hcp cadmium was studied in DFT (PBEsol), where its volume per atom equals 20 Å³/atom. When it is measured, the volume is 21.59 Å³/atom (diffraction).
HZO (I4<sub>1</sub>/a, No. 88) was studied in r2SCAN meta-GGA, where its volume per atom equals 11 Å³/atom.
GaAlAsSb (R3m) was studied in MACE-MPA-0 (machine-learned potential), where its volume per atom equals 26 Å³/atom.
Within MACE-MPA-0 (machine-learned potential), RhLaSi<sub>3</sub> (I4mm, No. 107) is found to have a volume per atom of 18 Å³/atom.
skippenite (Bi<sub>2</sub>Se<sub>2</sub>Te) was studied in MACE-MPA-0+D3(BJ) (machine-learned potential), where its volume per atom equals 30 Å³/atom. When Bi2Se2Te (R-3m) is measured, the volume is 29.43 Å³/atom (diffraction).
WZrO<sub>5</sub> (Cc, No. 9) was studied in DFT-LDA, where its volume per atom equals 12 Å³/atom.
Al<sub>2</sub>Ga<sub>5</sub>InP<sub>6</sub>Sb<sub>2</sub> (Fmm2, No. 42) was studied in PET-OMat-S (machine-learned potential), where its volume per atom equals 24 Å³/atom.
Within MACE-MPA-0 (machine-learned potential), Hf<sub>2</sub>SrBaO<sub>6</sub> (I-42m, No. 121) is found to have a volume per atom of 14 Å³/atom.
Mg<sub>3</sub>S<sub>2</sub>Te (P31m, No. 157) was studied in DFT (PBEsol), where its volume per atom equals 26 Å³/atom.
Within DFT (PBEsol), Ga<sub>2</sub>InAlSb<sub>4</sub> (P-42m, No. 111) is found to have a volume per atom of 30 Å³/atom.
Within DFT (PBE), B1 lanthanum arsenide is found to have a volume per atom of 30 Å³/atom. In the lab, it shows a volume of 28.72 Å³/atom (diffraction).
Within PET-OMat-S (machine-learned potential), NbTaAsP (Imm2, No. 44) is found to have a volume per atom of 17 Å³/atom.
Hg<sub>2</sub>STe (R3m, No. 160) was studied in AM05, where its volume per atom equals 30 Å³/atom.
PdZrCu<sub>2</sub> (P4/mmm, No. 123) was studied in PET-OMat-S (machine-learned potential), where its volume per atom equals 15 Å³/atom.
Within DFT-LDA, indium nitride is found to have a volume per atom of 15 Å³/atom. Experimentally, it has a volume of 15.39 Å³/atom (diffraction).
Within SevenNet-l3i5 (machine-learned potential), ZrTiSi4 (Pm) is found to have a volume per atom of 16 Å³/atom.
Sn<sub>2</sub>VS<sub>3</sub>Se<sub>3</sub> (Cm, No. 8) was studied in PBE+D3(BJ), where its volume per atom equals 22 Å³/atom.
Within DFT (PBE), nickeline (nickel arsenide) is found to have a volume per atom of 15 Å³/atom. In experiments on it, the volume is 14.07 Å³/atom (diffraction).
Cu<sub>2</sub>LiNaO<sub>4</sub> (P-1, No. 2) was studied in DFT-LDA, where its volume per atom equals 10 Å³/atom.
Within r2SCAN+D3(BJ)-ATM, Sn<sub>2</sub>GeS<sub>3</sub>Se<sub>3</sub> (P31m, No. 157) is found to have a volume per atom of 24 Å³/atom.
Zn<sub>2</sub>HgSeTe<sub>2</sub> (P3m1, No. 156) was studied in Stillinger-Weber (force field), where its volume per atom equals 28 Å³/atom.
α-PbO2-type germanium dioxide was studied in SevenNet-0 (machine-learned potential), where its volume per atom equals 10 Å³/atom. In the lab, GeO2 (P42/mnm) shows a volume of 9.26 Å³/atom (diffraction).
GaAl5As6 (Pmm2) was studied in DFT (PBEsol), where its volume per atom equals 23 Å³/atom.
Ni2Al5 (R-3m) was studied in DFT (PBE), where its volume per atom equals 14 Å³/atom.
silver selenide (P2<sub>1</sub>2<sub>1</sub>2<sub>1</sub>, No. 19) was studied in DFT (PBEsol), where its volume per atom equals 19 Å³/atom. In experiments on it, the volume is 19.86 Å³/atom (290 K, diffraction).
Within SevenNet-0 (machine-learned potential), Cd<sub>2</sub>MgTe<sub>3</sub> (P3m1, No. 156) is found to have a volume per atom of 36 Å³/atom.
Within DFT (PBEsol), AuCuIn4 (I422) is found to have a volume per atom of 20 Å³/atom.
NbTaAs<sub>2</sub>P<sub>2</sub> (Cm, No. 8) was studied in DFT (PBE), where its volume per atom equals 17 Å³/atom.
AlInAsSb (R3m, No. 160) was studied in DFT (PBE), where its volume per atom equals 24 Å³/atom.
RhLi<sub>4</sub>H<sub>4</sub> (I4/m, No. 87) was studied in DFT (PBE), where its volume per atom equals 9 Å³/atom. Experimentally, it has a volume of 9.18 Å³/atom (diffraction).
ZrHfSrBaO<sub>6</sub> (Pmmm, No. 47) was studied in DFT (PBE), where its volume per atom equals 15 Å³/atom.
Within MACE-MPA-0 (machine-learned potential), Na<sub>2</sub>KCs (P4/mmm, No. 123) is found to have a volume per atom of 64 Å³/atom.